DFT results

When Cu0.8Au0.2 (alloy) is measured, the mean surface energy is 1.16 J/m² (1123 K).
Q: What does BEEF-vdW give for a (010)-oriented orthorhombic Au1 Cu4 surface [Immm, No. 71] (slab thickness = 3.5 Å) (remark: doubtful: it includes the strain energy of another functional's geometry)?
A: The surface energy is 1.27 J/m2.

Q: What does r2SCAN+SOC give for a Sn-for-Si substitution in trigonal Al1 Co2 Si2 [P-3m1, No. 164] (1 in every 18 substituted) (remark: doubtful: it includes the strain energy of another functional's geometry)?
A: The substitution energy is 1.64 eV.

Q: What does WC give for a (100)-oriented orthorhombic Au1 S4 V2 surface [Imm2, No. 44] (slab thickness = 7.8 Å)?
A: The density of states within about 0.2 eV of the Fermi level is 0.676 states/eV per atom.

Q: What does rev-vdW-DF2 give for a neutral In vacancy (next to 1 Ga, 4 In and 7 Mg) in triclinic Ga1 In5 Mg4 [P-1, No. 2] (simulation box of 30 atoms)?
A: The density of states within about 0.4 eV of the Fermi level is 0.394 states/eV per atom.

When bulk MgGeO3 (Pbca) is measured, the optical gap is 5.68 eV (polycrystal, 295 K, diffuse reflectance).
Q: What does HSE06+D3 give for a sheet of MgGeO3 [P21/m] (2 layers)?
A: The calculated band gap is 5.41 eV.

Q: What does GGA-PBEsol give for monoclinic Ag6 Cs1 Rb1 S3 Te1 [Cm, No. 8]?
A: The mean electronic relative permittivity is 5.312 and the long-wavelength refractive index (mean over directions) is 2.305.

Q: What does r²SCAN give for tetragonal Nb1 Ti1 Zn6 [P4/mmm, No. 123]?
A: The lattice constant a is 3.892 Å, the lattice constant c is 7.770 Å, the density is 7.519 g/cm³, the mean distance to the nearest neighbour is 2.742 Å and the mean distance from Ti to its 12 nearest neighbours is 2.743 Å.

Task: estimate the r²SCAN result for a (001)-oriented orthorhombic Ge2 La1 Ni1 surface [Cmcm, No. 63] (slab thickness = 4.2 Å).
Answer: density of states within about 0.2 eV of the Fermi level 0.733 states/eV per atom

Task: estimate the r²SCAN result for monoclinic Cr3 Hf5 N4 Zn4 [Cm, No. 8] (remark: doubtful: the cells may differ in a second way, such as a distortion that only some of them made, so their differences needn't come from the stated change).
Answer: energy of formation -0.74 eV/atom

Task: estimate the HSE result for Ti2Mo5CrN8 [P3m1].
Answer: largest spin moment on one atom 2.419 μB

Task: estimate the HSE result for a Fe-for-Co substitution in tetragonal cobalt monotelluride [P4/nmm, No. 129] (1 in every 16 substituted).
Answer: net spin moment of the cell 33.04 μB and largest spin moment on one atom 3.264 μB

Task: estimate the BEEF-vdW result for a (010)-oriented monoclinic Ba3 La1 O4 surface [C2/m, No. 12] (slab thickness = 9.4 Å) (remark: doubtful: it includes the strain energy of another functional's geometry).
Answer: surface energy 0.72 J/m2

Q: What does r²SCAN give for a neutral W antisite on the Ru site (site 2 of 8) in orthorhombic Mo1 Ru12 W3 [Pmm2, No. 25] (simulation box of 32 atoms)?
A: The mean outward shift of the defect site's first shell of neighbours is 0.023 Å and the largest shift of a host atom is 0.116 Å.

Q: What does r2SCAN+rVV10 give for a (10-10)-oriented hexagonal Ge1 Ni1 Pd1 surface [P-62m, No. 189] (slab thickness = 21.5 Å)?
A: The work function is 4.73 eV.

Task: estimate the GGA-PBEsol result for triclinic Al10 As5 Bi3 In2 P4 [P1, No. 1].
Answer: mean distance from As to its 4 nearest neighbours 2.497 Å

Q: What does HSE give for CoPdHf3Si4 [Cm]?
A: The volume is 15.5 Å³/atom.

Task: estimate the DD-RSH-CAM result for a neutral Be vacancy in K4BeAs2 [R-3m] (49-atom cell) (remark: doubtful).
Answer: calculated widest gap near the Fermi level 1.599 eV

Q: What does GGA-PBEsol give for Zr substituting for Y in YCu2O4 [I41/a] (1 in 4)?
A: The lattice constant a is 5.567 Å, the lattice constant c is 9.506 Å, the mean distance from the doped site to its 8 nearest neighbours is 2.226 Å and the change in volume per atom is -1.666 %.

Q: What does GGA-PBEsol give for a Bi-for-Sb substitution (next to 4 In) in rhombohedral Al1 As3 In4 Sb2 [R3m, No. 160] (1 in every 8 substituted)?
A: The density of states within about 0.4 eV of the Fermi level is 0.069 states/eV per atom.

Task: estimate the r²SCAN result for a (010)-oriented monoclinic Rb2 Sn1 Te4 Zn2 surface [C2/m, No. 12] (slab thickness = 6.7 Å).
Answer: calculated band gap 1.38 eV

Task: estimate the MS0 result for a (11-20)-oriented rhombohedral N1 Y2 surface [R-3m, No. 166] (slab thickness = 8.7 Å) (remark: doubtful: it includes the strain energy of another functional's geometry).
Answer: surface energy 1.34 J/m2

Task: estimate the PET-MAD-S 1.6 (machine-learned potential) result for trigonal As1 C1 Nb1 Ti1 [P-3m1, No. 164].
Answer: lowest optical phonon at the zone centre (negative if imaginary) 124.7 cm⁻¹

Task: estimate the MACE-MPA-0 (machine-learned potential) result for rhombohedral Mn1 Ni3 Se1 Te3 [R3m, No. 160].
Answer: shear modulus (Hill average) 19.37 GPa, Young's modulus (Hill average) 50.06 GPa, highest zone-centre vibration of the computed cell 271.4 cm⁻¹, energy of mixing from MnNi3Se4 and MnNi3Te4 in the P-43m structure 2.004 meV/atom, Poisson's ratio (Hill average) 0.292 and longitudinal speed of sound in a polycrystal 3.175 km/s

Q: What does BEEF-vdW give for rhombohedral In2 S5 Zn2 [R3m, No. 160]?
A: The energy of formation is -0.66 eV/atom.

Q: What does r²SCAN give for a Li-for-Hg substitution in orthorhombic Cd2 Hg2 S5 Zn1 [F222, No. 22] (1 in every 6 substituted)?
A: The lattice constant a is 5.719 Å, the lattice constant b is 5.704 Å, the lattice constant c is 29.30 Å, the mean distance from the doped site to its 4 nearest neighbours is 2.424 Å and the change in volume per atom is -1.859 %.

Task: estimate the r²SCAN result for a (001)-oriented orthorhombic Ir2 Si1 surface [Pnma, No. 62] (slab thickness = 15.3 Å).
Answer: density of states within about 0.2 eV of the Fermi level 0.513 states/eV per atom

Task: estimate the r²SCAN result for a Pt-for-Pd substitution in hexagonal Pd3 V1 [P63/mmc, No. 194] (1 in every 18 substituted).
Answer: lattice constant a 5.478 Å, lattice constant c 4.452 Å, mean distance from the doped site to its 12 nearest neighbours 2.734 Å and change in volume per atom 0.166 %

Task: estimate the GGA-PBEsol result for a (100)-oriented tetragonal Au2 Ca1 Ga1 Ge1 surface [P4/nmm, No. 129] (slab thickness = 6.4 Å).
Answer: surface energy 0.93 J/m2

Task: estimate the MACE-MPA-0 (machine-learned potential) result for HfZrMoIr [F-43m].
Answer: lowest optical phonon at the zone centre (negative if imaginary) 123.8 cm⁻¹

Task: estimate the r2SCAN+D3(BJ) result for tetragonal Au3 Mg1 Zr2 [P4/mmm, No. 123] (remark: doubtful: it includes the strain energy of another functional's geometry).
Answer: energy of formation -0.58 eV/atom

Task: estimate the SevenNet-0 (machine-learned potential) result for a Re-for-Cd substitution in stannite Cu2CdSiTe4 [I-42m, No. 121] (1 in every 4 substituted).
Answer: substitution energy 2.60 eV

Task: estimate the r2SCAN+D3(BJ) result for 1T-HfTe2 [P-3m1] (remark: doubtful).
Answer: density of states within about 0.4 eV of the Fermi level 0.179 states/eV per atom